DFT results

MgO | PET-OMAD-S (machine-learned potential) | volume per atom: 9.4 Å^3/atom [lab value: volume 9.44 Å³/atom (diffraction)]
Au2S in No. 224, at 2 GPa | PBEsol | effective mass of electrons: 0.17 m₀
2H-S2Sn in No. 164, at 0.5 GPa | PBEsol on HSE06 bands + spin-orbit coupling | isotropically averaged electron mobility μ_e at 300 K: 87.06 cm² V⁻¹ s⁻¹ | electron mobility perpendicular to the c axis at 300 K: 89.03 cm² V⁻¹ s⁻¹ | electron mobility (∥ c, 300 K): 83.11 cm² V⁻¹ s⁻¹ | orientation-averaged mobility of holes at 300 K: 22.31 cm² V⁻¹ s⁻¹ | μ_h in the basal plane at 300 K: 7.447 cm² V⁻¹ s⁻¹ | μ_h,c (300 K): 52.02 cm² V⁻¹ s⁻¹ [lab value: S2Sn (P-3m1) at ambient pressure: electron mobility 51.5 cm²/(V s) (295 K, Hall mobility, highest value in a review's table), electron mobility 50 cm²/(V s) (single crystal)]
ZnSe in F-43m, on the lattice of ZnS | revPBE | directionally averaged hole effective mass (harmonic mean): 0.266 m₀ [lab value: unstrained ZnSe (zincblende, F-43m): hole mass 0.6 m_e (300 K)]
Cu | PBEsol | a-axis lattice constant: 3.563 Å | mass density: 9.333 g/cc | ⟨d_NN⟩: 2.519 Å [lab value: a = 3.61 Å (cubic), density 8.93 g/cm³ (fcc)]
L12 LaPd3, -1.2% biaxial strain in the (001) plane | r²SCAN (remark: without LO-TO splitting) | highest Γ-point phonon frequency: 156 cm-1
Mo3W in No. 123 | PBEsol | basal-plane resistivity due to electron-phonon scattering at 300 K: 5.444 μΩ·cm | c-axis electron-phonon resistivity at 300 K: 5.457 μΩ·cm | λ_ep: 0.381 | mean free path of electrons at 300 K: 13.54 nm
CaF2 in No. 225 | PBE+D3(BJ) | effective mass of electrons: 0.56 m₀
hcp Hf in P63/mmc, +4.5% shear strain between [0001] and [11-20] | PBEsol | lowest Γ-point phonon frequency excluding acoustic modes (imaginary reported as negative): 73.60 cm-1 | λ_ep: 0.472 | mean free path of electrons at 300 K: 4.378 nm [lab value: unstrained Hf (P63/mmc): electron–phonon coupling constant 0.34 (by McMillan's formula, from Tc and Debye temperature, mu* = 0.13)]
face-centered cubic Sr | PBEsol | bulk modulus B_0: 13 GPa [lab value: bulk modulus 12.1 GPa]
cassiterite (O2Sn), started as rutile | PBEsol | G_Hill: 87.78 GPa | VRH Young's modulus: 228.3 GPa | elastic stiffness c11: 228.7 GPa | elastic stiffness c12: 161.2 GPa | elastic stiffness c13: 142.8 GPa [lab value: shear modulus 101.7 GPa, Young's modulus 233 GPa, C11 261.7 GPa (cassiterite (rutile structure), 298 K), C12 177 GPa (single crystal, ultrasonic pulse superposition), C13 156 GPa (single crystal, ultrasonic pulse superposition)]
NTi | PBE | ΔE_f: -1.81 eV/atom [lab value: formation enthalpy -80.5 kcal/mol (face-centred cubic)]
t-O2Zr, +2% uniaxial strain along [110] | PBEsol (remark: doubtful) | directionally averaged hole effective mass (harmonic mean): 1.384 m₀
CrB-type BNi | r²SCAN | volume per atom: 7.9 Å^3/atom [lab value: volume 8.02 Å³/atom (diffraction)]
AlB2N2P in No. 156, -1% biaxial strain in the (0001) plane | r²SCAN | volume per atom: 9.4 Å^3/atom
BeTe in No. 216, +2% uniaxial strain along [111] | CHGNet 0.3.0 (machine-learned potential) | volume per atom: 22.7 Å^3/atom
cubic ReO3 in Pm-3m, -2.4% biaxial strain in the (001) plane | PBE | average v_F: 9.133 10⁵ m/s | strain energy E_s: 35.73 meV/atom | mean in-plane normal stress in the tension-positive convention: -18.70 GPa
NbSiTi in No. 156 | PET-MAD-S 1.6 (machine-learned potential) | elastic stiffness c11: 166.2 GPa | elastic stiffness c12: 101.3 GPa | elastic stiffness c13: 111.5 GPa | elastic stiffness c33: 212.2 GPa | elastic stiffness c44: 59.88 GPa
Al2C2W3Zr in No. 156 | PET-OMat-S (machine-learned potential) (remark: without LO-TO splitting) | highest Γ-point phonon frequency: 632 cm-1
rock salt MgS | r2SCAN+D3(BJ) | volume per atom: 17.2 Å^3/atom [lab value: volume 17.61 Å³/atom (diffraction)]
C2CsPdRb in No. 156 | PBE | alloy formation enthalpy from the P-3m1 parent compounds Rb2PdC2 and Cs2PdC2: 5.713 meV/atom
AsSn in No. 107, on the lattice of SnP | r²SCAN | basal-plane ρλ: 8.930 10⁻¹⁶ Ω m² | c-axis resistivity scaling figure of merit (ρ_0λ): 57.89 10⁻¹⁶ Ω m²
AlInN3Sc in No. 156 | PBEsol | Debye temperature from elastic constants: 699.5 K
B2 AgSc in No. 221 | PBEsol | bulk modulus B_0: 92 GPa
SrPd2Ge2 in I4/mmm | PBEsol (remark: without LO-TO splitting) | highest Γ-point phonon frequency: 208 cm-1
perovskite BaO3Sn | PBEsol | G_Hill: 97.19 GPa | VRH Young's modulus: 240.4 GPa | elastic stiffness c11: 285.0 GPa | elastic stiffness c12: 85.76 GPa | elastic stiffness c44: 95.59 GPa [lab value: shear modulus 99.9 GPa (cubic, ceramic, 298 K, about 95% dense), Young's modulus 244 GPa (powder, ultrasonic pulse-echo)]
Au in Fm-3m | LDA | volume per atom: 16.8 Å^3/atom [lab value: volume 16.96 Å³/atom (diffraction)]
Be2SeTe in No. 115 | PBE0@PBE | calculated electronic band gap: 3.20 eV
hexagonal close-packed Re | LDA+SOC | calculated electronic band gap: 0.00 eV [lab value: band gap 0 eV (a metal, no gap)]
VFe2Cd in Fm-3m | r²SCAN (remark: doubtful: it includes the strain energy of another functional's geometry) | ΔE_f: 0.37 eV/atom
GeHfNi in No. 216 | LDA | bulk modulus B_0: 171 GPa
Si3Sn in No. 42, +1% biaxial strain in the (001) plane, other dimensions held | PBEsol | strain energy E_s: 2.387 meV/atom | mean in-plane normal stress in the tension-positive convention: 1.581 GPa